DFT results

Calculations on Ba3Ge4Te (space group Pnma) with HSE06 yield a computed VBM–CBM gap of 1.59 eV.
With r2SCAN+rVV10, we obtain for Rb2ZnCl4 (rubidium zinc chloride) (space group Pnma, #62) a computed VBM–CBM gap of 5.15 eV.
With HSE06, we obtain for Ag2MgSnSe4 (silver magnesium tin selenide) (space group I-4, #82) a computed VBM–CBM gap of 1.31 eV.
Calculations on Hg4CdTe5 (mercury cadmium telluride) (space group P2_1, #4) with PBEsol (remark: without spin-orbit coupling) yield a computed VBM–CBM gap of 0.16 eV. Experiment gives Hg4CdTe5 (alloy, F-43m) a band gap of 0.15 eV (295 K, standard empirical value).
With HSE06, we obtain for Cs2Mg19Te20 (cesium magnesium telluride) (space group P-4m2, #115) a computed VBM–CBM gap of 2.44 eV.
With revTPSS, we obtain for intermetallic Mg2Ir (space group I4/mmm, #139) a computed VBM–CBM gap of 0.00 eV.
With HSE06, we obtain for Mn3P2O8 (space group P2_1/c, #14) a computed VBM–CBM gap of 4.69 eV.
Calculations on Al7Sb3Te7 (space group R3, #146) with r2SCAN+rVV10 yield a computed VBM–CBM gap of 2.01 eV.
Calculations on La3Pd4Se (lanthanum palladium selenide) (space group P4/mmm, #123) with r²SCAN yield a computed VBM–CBM gap of 0.00 eV.
Calculations on KBa4Sb3 (potassium barium antimonide) (space group Pnma, #62) with r2SCAN+rVV10 yield a computed VBM–CBM gap of 0.65 eV.
Calculations on Ag3BiF6 (silver bismuth fluoride) (space group P2_1/c, #14) with HSE06 yield a computed VBM–CBM gap of 3.94 eV.
With HSE06, we obtain for Sc2W3O12 (scandium tungsten oxide) (space group Ia-3d, #230) a computed VBM–CBM gap of 5.71 eV.
With HSE06, we obtain for Al6GeTcSi16O48 (space group P1, #1) a computed VBM–CBM gap of 3.49 eV.
Calculations on LiVO3·H2O (space group P1, #1) with HSE06 yield a computed VBM–CBM gap of 4.12 eV.
With DD-r2SCANH with spin-orbit coupling, we obtain for Al2ZnSiP4 (space group I-42m, #121) a computed VBM–CBM gap of 2.32 eV.
Calculations on Ge3SiO8 (space group P-42_1m, #113) with HSE06 yield a computed VBM–CBM gap of 4.41 eV.
Calculations on ReO6As (space group P-1, #2) with HSE06 yield a computed VBM–CBM gap of 4.28 eV.
Calculations on Zn4HfS6 (space group P2/m) with HSE06 yield a computed VBM–CBM gap of 1.17 eV.
With r²SCAN, we obtain for Sn5O25As6 (space group R-3, #148) a computed VBM–CBM gap of 3.03 eV.
Calculations on Hf15OsO32 (hafnium osmium oxide) (space group P1, #1) with r²SCAN yield a computed VBM–CBM gap of 1.30 eV.
Calculations on Al2N (space group R3m) with r²SCAN yield a computed VBM–CBM gap of 0.00 eV.
Calculations on Li2YSiN3 (space group C2/m) with HSE06 yield a computed VBM–CBM gap of 2.74 eV.
Calculations on NiPt2P6 (nickel platinum phosphide) (space group Pbca, #61) with HSE06 yield a computed VBM–CBM gap of 0.39 eV.
Calculations on InV3O8 (indium vanadium oxide) (space group P1, #1) with r2SCAN+U yield a computed VBM–CBM gap of 1.02 eV.
Calculations on NbOsSb (space group P-62m) with HSE06 yield a computed VBM–CBM gap of 0.00 eV.
With HSE06, we obtain for La2CuGaO6 (lanthanum copper gallium oxide) (space group P2_1/c, #14) a computed VBM–CBM gap of 2.16 eV.
Calculations on B-Gd2O3 with HSE06 yield a computed VBM–CBM gap of 5.35 eV. Experiment gives it an optical gap of 5.1 eV (roughly, at an unstated temperature, by electron energy-loss spectroscopy, on a thinned polycrystal).
Calculations on (NH4)2C2O4·H2O (space group P2_12_12, #18) with HSE06 yield a computed VBM–CBM gap of 5.08 eV.
With HSE06, we obtain for intermetallic NiCuZnAl (space group F-43m, #216) a computed VBM–CBM gap of 0.00 eV.
With DD-r2SCANH with spin-orbit coupling, we obtain for BaHfSe3 (barium hafnium selenide) (space group Pnma, #62) a computed VBM–CBM gap of 1.35 eV.
With HSE06, we obtain for AgHgVO4 (silver mercury vanadium oxide) (space group Pnma, #62) a computed VBM–CBM gap of 3.15 eV.
Calculations on Ta2Sn2ZrGaLiO13 (space group C222_1, #20) with HSE06 yield a computed VBM–CBM gap of 4.89 eV.